Computed values

Crystal & Symmetry & Case & Method & Remark & Result & observed \\
\hline
V4AlInC2 & P-6m2 & 1 + 1 superlattice & BEEF-vdW & - & energy of formation -0.43 eV/atom & - \\
HfZrInN & P2/m & 1 + 1 superlattice & vdW-DF2 & doubtful: it includes the strain energy of another functional's geometry & energy of formation -0.92 eV/atom & - \\
Hf1 Sc3 & P2$_{1}$/m & - & DFT-r2SCAN & - & energy of formation 0.01 eV/atom & - \\
P1 Rb1 Zn1 & P6$_{3}$/mmc & - & DFT-PBEsol & doubtful & static permittivity 12.4 & - \\
Al1 Cu2 Nb1 & P4/mmm & - & DFT-PBEsol & - & density of states within about 0.4 eV of the Fermi level 0.526 states/eV per atom & - \\
ordered Ba$_{0.5}$Ca$_{0.5}$CuAs$_{0.5}$Sb$_{0.5}$ & Pmma & superlattice period 1 + 1 & DFT-r2SCAN & - & mean distance from Ba to its 12 nearest neighbours 3.434 Å & - \\
Ti4AlGaO2 & P-3m1 & 2 + 2 superlattice & DFT-PBEsol & - & energy of formation -1.57 eV/atom & - \\
HfTiGe & P4/mbm & 1 + 1 superlattice & PET-OMat-S (machine-learned potential) & - & shear modulus (Hill average) 84.52 GPa; Young's modulus (Hill average) 208.3 GPa; Poisson's ratio (Hill average) 0.232; longitudinal speed of sound in a polycrystal 5.134 km/s; transverse speed of sound in a polycrystal 3.032 km/s; elastic Debye temperature 381.6 K & - \\
Ba1 Cu1 O3 Sr1 & Pmmm & superlattice period 1 + 1 & DFT-r2SCAN & - & density of states within about 0.4 eV of the Fermi level 0.129 states/eV per atom; spin polarisation near the Fermi level 15.74 % & - \\
TiRhCu4 & F-43m & - & DFT-HSE06 & - & energy of formation -0.15 eV/atom & - \\
Al1 Hf1 Zr1 & Amm2 & superlattice period 1 + 1 & r2SCAN+SOC & - & density of states within about 0.4 eV of the Fermi level 0.795 states/eV per atom & - \\
TaMo4 & I4/m & - & DFT-PBEsol & - & density of states within about 0.4 eV of the Fermi level 0.514 states/eV per atom & - \\
P1 Si1 & - & 2D sheet, bilayer, parallel stacking, P over Si & DFT (LDA) & - & ionization energy 5.52 eV & - \\
Al1 Au2 Mg1 & P6$_{3}$/mmc & - & PET-OMAD-S (machine-learned potential) & - & elastic constant C44 38.58 GPa; highest zone-centre vibration of the computed cell 283.1 cm⁻¹; Poisson's ratio (Hill average) 0.318; longitudinal speed of sound in a polycrystal 3.947 km/s; transverse speed of sound in a polycrystal 2.038 km/s; elastic Debye temperature 261.1 K & - \\
cubic SrTiO$_{3}$ & - & - & PET-OMat-S (machine-learned potential) & - & volume 12.3 Å³/atom & volume 11.91 Å³/atom (diffraction) \\
CaYSeS & P4/mmm & 1 + 1 superlattice & DFT-HSE06 & - & calculated band gap 0.00 eV & - \\
ordered In$_{0.75}$Ga$_{0.25}$Te$_{0.25}$Se$_{0.25}$S$_{0.5}$ & Pm & superlattice period 1 + 1 & DFT-PBEsol & - & energy of formation -0.42 eV/atom & - \\
PdPtTe2 & P-3m1 & 1 + 1 superlattice & DFT-r2SCAN & - & density of states within about 0.4 eV of the Fermi level 0.494 states/eV per atom & - \\
1T-MnSe$_{2}$ & - & - & DFT (LDA) & - & density of states within about 0.4 eV of the Fermi level 0.623 states/eV per atom; spin polarisation near the Fermi level -26.47 %; largest spin moment on one atom 2.323 μB & MnSe2 (pyrite, Pa-3): ordered moment 5 μB (for Mn) \\
Sc2ZnSe & Cmcm & - & DFT-r2SCAN & - & energy of formation -1.11 eV/atom & - \\
Ca1 P1 Zn1 & C2/m & - & DFT-HSE06 & - & onset of strong absorption (10 per μm) 2.424 eV; reflectance at 589 nm 33.02 %; refractive index at 589 nm 3.696; extinction coefficient at 589 nm 0.137; refractive index at 193 nm 1.231; extinction coefficient at 193 nm 2.104 & - \\
chalcopyrite-type CuPN$_{2}$ & - & - & DFT-PBEsol & - & hole mass (harmonic mean over directions) 1.742 m_e & - \\
ordered CsZnAs$_{0.5}$P$_{0.5}$ & P$\bar{3}$m1 & superlattice period 2 + 2 & DFT-PBEsol & - & shear modulus (Hill average) 23.81 GPa; Young's modulus (Hill average) 58.41 GPa; Poisson's ratio (Hill average) 0.227; longitudinal speed of sound in a polycrystal 3.727 km/s; transverse speed of sound in a polycrystal 2.216 km/s; elastic Debye temperature 238.6 K & - \\
Ir3 Nb2 Ru3 & P$\bar{3}$m1 & superlattice period 2 + 2 & DFT-HSE06 & - & density of states within about 0.4 eV of the Fermi level 0.676 states/eV per atom & - \\
ordered Ba$_{0.5}$Sr$_{0.5}$NiS$_{3}$ & P$\bar{6}$m2 & superlattice period 1 + 1 & DFT-HSE06 & - & volume 21.0 Å³/atom & - \\
ordered Ta$_{0.5}$Nb$_{0.5}$Fe$_{2}$Pt & P4/mmm & superlattice period 1 + 1 & r2SCAN+SOC & - & density of states within about 0.4 eV of the Fermi level 0.551 states/eV per atom; largest spin moment on one atom 2.038 μB; largest orbital moment on one atom, in size 0.045 μB & - \\
Nb1 Ti1 & Pmmn & - & DFT-HSE06 & - & calculated band gap 0.00 eV & - \\
Ge1 N1 Ti3 & Cmcm & - & DFT-r2SCAN & - & volume 13.4 Å³/atom & - \\
ordered BiSeI$_{0.5}$Cl$_{0.5}$ & P3m1 & superlattice period 2 + 2 & rVV10 & - & calculated band gap 0.75 eV & - \\
Cu1 Ni2 & P$\bar{3}$m1 & - & DFT-r2SCAN & - & net moment 0.42 μB/atom & - \\
Ge1 Hf2 N4 O2 Zr1 & P4mm & superlattice period 1 + 1 & BLYP & - & density of states within about 0.4 eV of the Fermi level 0.074 states/eV per atom & - \\
Mo2 P1 Si1 & P2$_{1}$/c & superlattice period 2 + 2 & DFT-HSE06 & doubtful: the average over energy may be far from the value at the Fermi level itself, and can even change the other way & density of states within about 0.4 eV of the Fermi level 0.402 states/eV per atom & - \\